r2SCAN run on SrTiRuO6 [P2] finished: Sr 4d partial density of states at the Fermi level per eV per Sr atom = 0.028, Ti 3d partial density of states at the Fermi level per eV per Ti atom = 0.047, Ru 4d partial density of states at the Fermi level per eV per Ru atom = 0.70, O 2p partial density of states at the Fermi level per eV per O atom = 0.18
r2SCAN run on V₇Au [I4/mmm] finished: average volume of vanadium atoms by Bader partitioning = 12.4 Å^3, average volume of gold atoms by Bader partitioning = 22.2 Å^3
r2SCAN run on YPd₄Zn₈ [I4/mmm] finished: shortest Pd–Zn distance = 2.57 Å, first-neighbor distance r(Zn–Zn) = 2.63 Å, shortest Y–Zn distance = 3.02 Å
HSE06 run on KSmGeSe4 [P21] (remark: 4f levels left out) finished: computed smallest direct gap = 2.58 eV; vs measured: band gap 2.2 eV
r2SCAN run on Y₂NbPt₄Ge₃ [P4̄m2] finished: CIE L* = 74, colour parameter a* = -2, colour coordinate b* = -3, C* value in CIELAB color space = 3
r2SCAN run on Sc₅Cu₄Au [P4/mmm] finished: bare plasma frequency ωpl = 4.94 eV, RMS Fermi velocity = 5.13 ×10⁵ m/s, electrical resistivity times electron MFP = 10.8 ×10⁻¹⁶ Ω m², min. plasma freq. = 4.07 eV, largest principal plasma frequency = 5.32 eV, ρ0λ along the best axis = 9.21 ×10⁻¹⁶ Ω m²
r2SCAN run on Sr2HgF8 [Immm] finished: shortest Hg–F distance = 2.00 Å, first-neighbor distance r(F–F) = 2.39 Å, shortest Sr–F distance = 2.46 Å
r2SCAN+U run on cubic perovskite RbUO₃ finished: shear elastic modulus = 75.5 GPa, Poisson's ratio ν = 0.28, ρ = 7.57 g/cc, modulus of hydrostatic compression = 145 GPa, AU = 0.57, bulk-to-shear modulus ratio = 1.93
r2SCAN run on La₃Mg₂Pt₃ [P6₃/mcm] finished: average Bader charge of La = 1.28 e, average Bader charge of Mg = 1.47 e, average Bader charge of Pt = -2.22 e
r2SCAN+U run on TlUBr₄ [C2/c] finished: on-site magnetic moment m_U = 2.71 μ_B
r2SCAN+rVV10 run on C12H19Cl2N3OPd [P-1] finished: conduction-band effective mass at 12° to the b direction = 1.7 m0, me* at 23° from the (100) plane normal = 4.1 m0, effective mass mn* for electrons 15° away from [11̄1] = 14 m0
HSE06 run on Ni₉Se₈ [Fm3̄m] finished: computed VBM–CBM gap = 0.00 eV
r2SCAN run on TaMoPt₂ [P4/mmm] finished: enthalpy of formation = -0.54 eV per atom
r2SCAN+rVV10 run on C32H36Al2Cl2CrN2S2 [P-1] finished: average Bader charge of Cl = -0.76 e
r2SCAN run on Ca₂Pd₂Si [C2/c] finished: Ca 3d partial density of states at the Fermi level per eV per Ca atom = 0.35, Pd 4d partial density of states at the Fermi level per eV per Pd atom = 0.21, Si 3p partial density of states at the Fermi level per eV per Si atom = 0.78
r2SCAN run on Zn(H₂PO₂)₂·H₂O [P2₁/c] finished: Vzz(Zn) = -1.00 ×10²¹ V/m², (Vxx − Vyy)/Vzz at the Zn site = 0.84, Zn NQCC (absolute value) = 2.96 MHz, highest pure quadrupole resonance frequency of zinc = 0.803 MHz